| Crystal | Space group | System | observed | Method | Remark | Result |
|---|---|---|---|---|---|---|
| MgSn2Sb2 | Cmc21 | - | - | MACE-MPA-0 (machine-learned potential) | - | GH 8.95 GPa; Hill Young's modulus EH 23.93 GPa; Poisson's ratio νH in the Hill approximation 0.337; longitudinal wave speed cL in a polycrystal 2.503 km s⁻¹; transverse acoustic velocity vT in polycrystalline form 1.242 km s⁻¹; Debye temperature from elastic constants 135.2 K |
| CsRbTeF4Br2 | I-4m2 | - | - | SevenNet-0 (machine-learned potential) | - | heat of formation -2.0 eV/atom |
| Mg2SiGeSe6 | R3 | - | - | HSE06 hybrid DFT | - | computed lowest direct bandgap 1.301 eV; harmonic mean of the directional hole effective masses 0.475 m0 |
| VPt3 | Pm-3m | -2% uniaxial strain along [111] | - | HSE06 hybrid DFT | - | lowest zone-center optical phonon frequency (negative if imaginary) 121.9 cm⁻¹ |
| Ba2AgSbO6 | I4/m | - | - | SevenNet-l3i5 (machine-learned potential) | without LO-TO splitting | highest Γ-point phonon frequency 597 cm⁻¹ |
| Li2MgTiSe4 | I-4 | - | - | DFT (PBEsol) | - | elastic tensor component C13 29.04 GPa; elastic tensor component C33 41.59 GPa; elastic tensor component C44 12.33 GPa; Poisson's ratio νH in the Hill approximation 0.365; longitudinal wave speed cL in a polycrystal 3.659 km s⁻¹; transverse acoustic velocity vT in polycrystalline form 1.685 km s⁻¹ |
| BaSrMnTeO6 | F-43m | - | - | HSE06 hybrid DFT | not the ground state | atomic volume 13 Å^3/atom |
| ZrWCoSi2 | I-4m2 | - | - | AM05 | - | computed VBM–CBM gap 0.0 eV |
| Pd2PtAl | P4/mmm | - | - | MS-B86bl | - | heat of formation -0.6 eV/atom |
| MoBr6 | P-31m | at 1.5 GPa | - | DFT-LDA | without LO-TO splitting | highest Γ-point phonon frequency 241 cm⁻¹ |
| Nb4PdIn | P2/m | - | - | DFT-LDA | - | electronic density of states near the Fermi level (within about 0.4 eV) 0.714 states/eV per atom |
| RuGe | P6/mmm | - | - | DFT (PBEsol) | - | electronic density of states near the Fermi level (within about 0.2 eV) 1.202 states/eV per atom |
| Cu2Sc2SO3 | Cm | - | - | SevenNet-0 (machine-learned potential) | - | heat of formation -2.1 eV/atom |
| wurtzite GaP | - | +3.6% biaxial strain in the (10-10) plane | unstrained GaP (F-43m): volume = 20.24 Å³/atom (diffraction) | PBEsol+D3(BJ) | - | atomic volume 21 Å^3/atom |
| AlInGa4P2Sb4 | Cm | - | - | HSE06 hybrid DFT | - | atomic volume 27 Å^3/atom |
| Hf2ZrTiN4 | P3m1 | - | - | PET-OMAD-S (machine-learned potential) | - | elastic tensor component C44 126.0 GPa; Poisson's ratio νH in the Hill approximation 0.255; longitudinal wave speed cL in a polycrystal 6.496 km s⁻¹; transverse acoustic velocity vT in polycrystalline form 3.725 km s⁻¹; Debye temperature from elastic constants 554.9 K |
| Cd3Sn3S2Se4 | P-3m1 | - | - | HSE06 hybrid DFT | - | computed VBM–CBM gap 0.0 eV |
| Al2CS | P-4m2 | - | - | r2SCAN meta-GGA | - | harmonic mean of the directional hole effective masses 0.489 m0 |
| BaCaGe2O6 | Fm-3m | - | - | MACE-MPA-0 (machine-learned potential) | - | atomic volume 12 Å^3/atom |
| Ga3Al2As4Sb | Cm | - | - | GFN1-xTB (tight binding) | - | atomic volume 24 Å^3/atom |
| Nb2TeSe3 | P3m1 | - | - | HSE06+D3(BJ) | - | heat of formation -0.9 eV/atom |
| Sb4O2S2TeSe | Cm | -2% uniaxial strain along [010] | - | DD-RSH-CAM | - | computed VBM–CBM gap 1.1 eV |
| CsCuS | P63/mmc | - | - | WC | - | atomic volume 24 Å^3/atom |
| V5W4 | P-3m1 | - | - | DFT (PBEsol) | - | electronic density of states near the Fermi level (within about 0.2 eV) 0.943 states/eV per atom |